{"compound": "zinc-blende AlAs", "space_group": "F-43m", "method": "vdW-DF3-opt2", "transverse optical phonon frequency at the Γ point [1/cm]": 350, "expt.": "zone-centre TO phonon = 361 cm⁻¹"}
{"compound": "tellurantimony (antimony telluride)", "system": "structure relaxed with r2SCAN+rVV10", "method": "r²SCAN+rVV10 with independent particles and G0W0's gap, where absorption reaches 1 per μm", "computed optical bandgap [eV]": 0.60, "expt.": "band gap = 0.3 eV (tetradymite, 298 K)"}
{"compound": "half-Heusler NiTiSb", "system": "at the r²SCAN equilibrium geometry", "method": "mBJ", "computed bandgap [eV]": 0.00}
{"compound": "mixed-valence perovskite AuCsBr3", "method": "PBE0", "unit cell dimension a [Å]": 7.964, "cell parameter along the c axis [Å]": 11.709, "expt.": "a = 7.759, c = 11.308 Å (tetragonal distorted perovskite, powder X-ray diffraction)"}
{"compound": "hexagonal perovskite Nb4Ba5O15", "method": "BLYP", "computed E_g^dir [eV]": 2.73, "expt.": "smallest direct gap = 3.9 eV (powder, diffuse reflectance)"}
{"compound": "D8₈ Mn5Si3", "method": "AM05", "E_form [eV atom⁻¹]": -0.46, "expt.": "formation enthalpy = -230.1 kJ/mol"}
{"compound": "calcium hexaboride", "space_group": "Pm-3m, No. 221", "method": "revTPSS", "unit cell dimension a [Å]": 4.131, "expt.": "a = 4.138 Å (CaB6 type)"}
{"compound": "rock-salt ScN", "space_group": "Fm-3m", "method": "DFT (LDA)", "unit cell dimension a [Å]": 4.427, "expt.": "a = 4.505 Å (NaCl type)"}
{"compound": "cesium tetrachloromercurate", "space_group": "Pnma, No. 62", "method": "revPBE+D3", "unit cell dimension a [Å]": 10.103, "b [Å]": 7.668, "cell parameter along the c axis [Å]": 13.545, "expt.": "a = 9.789, b = 7.541, c = 13.418 Å (diffraction, on the paper's own axes)"}
{"compound": "CaZn2N2", "space_group": "P-3m1", "method": "AM05", "computed E_g^dir [eV]": 0.83, "expt.": "band gap = 1.98 eV (trigonal, isostructural to CaMg2N2, ceramic, 10 K, photoluminescence)"}
{"compound": "A15 V3Ir", "space_group": "Pm-3n", "method": "BEEF-vdW", "volume [Å^3/atom]": 13.7, "expt.": "volume = 13.70 Å³/atom (diffraction)"}
{"compound": "hcp Tc", "space_group": "P63/mmc", "method": "r²SCANh", "bulk modulus K [GPa]": 335, "expt.": "bulk modulus = 281 GPa (hcp, polycrystal, 298 K)"}
{"compound": "Cu2ZnSnSe4", "space_group": "I-42m", "method": "r²SCANh", "computed E_g^dir [eV]": 0.56, "expt.": "Cu2ZnSnSe4 (tetragonal (kesterite or stannite), I-4): band gap = 0.95 eV (300 K, spectroscopic ellipsometry)"}
{"compound": "LaIr2", "space_group": "Fd-3m", "method": "r²SCAN+D3", "E_form [eV atom⁻¹]": -0.78}
{"compound": "copper", "method": "r²SCAN+rVV10", "longitudinal sound velocity [km/s]": 5.20, "shear sound velocity [km/s]": 2.54, "θ_Debye [K]": 371, "expt.": "longitudinal speed of sound = 4.7 km/s (polycrystal, 293 K), transverse speed of sound = 2.26 km/s (293 K, isotropic solid), Debye temperature = 310 K (fcc, approximate, temperature dependent)"}
{"compound": "vacancy-ordered double perovskite cesium hexabromostannate", "system": "structure relaxed with r2SCAN+rVV10", "method": "QSGW with the vertex", "computed E_g^dir [eV]": 3.89}